DFT results

When TiNbV2N4 [P4/mmm] (-1% biaxial strain in the (110) plane) is calculated with DFT-r2SCAN, the strain perpendicular to the (110) plane is 0.536 %.
When Ni3Sn [P63/mmc] is calculated with DFT (LDA), the density of states N(E) averaged over approximately EF ± 0.2 eV is 0.617 states/eV per atom.
When tetragonal YPt₂Ni [No. 123] is calculated with DFT-PBEsol, the ΔEf is -0.78 eV atom⁻¹.
We ran vdW-DF-cx on orthorhombic CaYCo₂Ga [No. 44] and found that its computed band gap Eg is 0.00 eV.
When HfTiIr4Zn2 [I-4m2] (+1.6% biaxial strain in the (001) plane, other dimensions held) is calculated with GAM, the density of states N(E) averaged over approximately EF ± 0.4 eV is 0.390 states/eV per atom.
When unstrained ZnPo (F-43m) is measured, the volume is 31.39 Å³/atom (diffraction). We ran DFT-r2SCAN on ZnPo [P63mc] (+2% biaxial strain in the (0001) plane) and found that its volume per atom is 32.6 Å^3/atom.
When tetragonal RuPt [No. 123] is calculated with DFT-PBEsol, the lowest zone-centre optic mode frequency (negative when imaginary) is 164.4 cm-1.
When C2P2O6S2 [C2/c] (at 6 GPa) is calculated with rVV10, the volume per atom is 12.7 Å^3/atom.
When orthorhombic MnFeCo₂Ni₄ [No. 25] ((001) in-plane biaxial strain of -4.5%) is calculated with WC, the magnetic moment per atom is 1.36 μB per atom.
We ran optB86b-vdW on tetragonal Fe₃Co₄Si [No. 139] and found that its magnetic moment per atom is 1.68 μB per atom.
We ran DFT (LDA) on hexagonal NaBeP [No. 194] and found that its volume per atom is 16.2 Å^3/atom.
When trigonal NbMoAlC [No. 164] is calculated with rev-vdW-DF2, the computed band gap Eg is 0.00 eV.
When CoAuAgSn2 [P3m1] (spins alternating (0001) planes) is calculated with DFT-PBEsol, the density of states N(E) averaged over approximately EF ± 0.4 eV is 0.449 states/eV per atom, the max. atomic spin moment ms is 0.001 Bohr magnetons and the ΔE vs. the FM-initialized calculation is 6.11 meV per Co atom.
When Cs2CdPbO4 [P1] is calculated with PBEsol+D3(BJ) (remark: doubtful: it includes the strain energy of another functional's geometry), the ΔEf is -1.32 eV atom⁻¹.
We ran PET-OMat-S (machine-learned potential) on tetragonal Pd₃Ag₂ [No. 123] ((001) in-plane biaxial strain of +2%) and found that its volume per atom is 16.4 Å^3/atom.
We ran SevenNet-0 (machine-learned potential) on rhombohedral Mg₂LaSbO₆ [No. 146] and found that its bulk modulus is 118 GPa.
We ran DFT-PBEsol on In2SbAs [P-6m2] and found that its density of states N(E) averaged over approximately EF ± 0.4 eV is 0.452 states/eV per atom.
We ran r2SCAN+D3(BJ) on monoclinic ZrPtS₄ [No. 10] (-0.5% [001] uniaxial strain) and found that its hole effective mass mh* harmonically averaged over directions is 0.635 m₀, its strain energy is 0.150 meV/atom and its σ_uniaxial (tensile > 0) is -0.459 GPa.
When monoclinic Cu₂CdSiSe₃Te [No. 8] is calculated with DFT-HSE06, the length of lattice vector a is 8.319 Å, the lattice constant b is 8.248 Å, the unit-cell edge length c is 6.927 Å, the mass per unit volume is 5.455 g/cm³, the mean nearest-neighbour (NN) spacing is 2.409 Å and the β (conventional cell) is 125.9 °.
When monoclinic CoNiSi₂ [No. 4] ((010) in-plane biaxial strain of +2.4%) is calculated with DFT-r2SCAN, the strain energy is 13.46 meV/atom and the mean biaxial stress (tension positive) is 8.306 GPa.
When Cu2CdGeS2Se2 [C2] is calculated with HSE12, the computed band gap Eg is 1.65 eV.
When monoclinic TaTi₂S₂Se₄ [No. 8] ((001) in-plane biaxial strain of -1.5%) is calculated with rVV10, the volume per atom is 21.3 Å^3/atom.
We ran PET-OMat-S (machine-learned potential) on orthorhombic MgNiAg₄Si₂S₈ [No. 38] and found that its bulk modulus is 54 GPa.
We ran BLYP on monoclinic La₅Pb₂O₁₂ [No. 12] and found that its density of states N(E) averaged over approximately EF ± 0.4 eV is 0.960 states/eV per atom.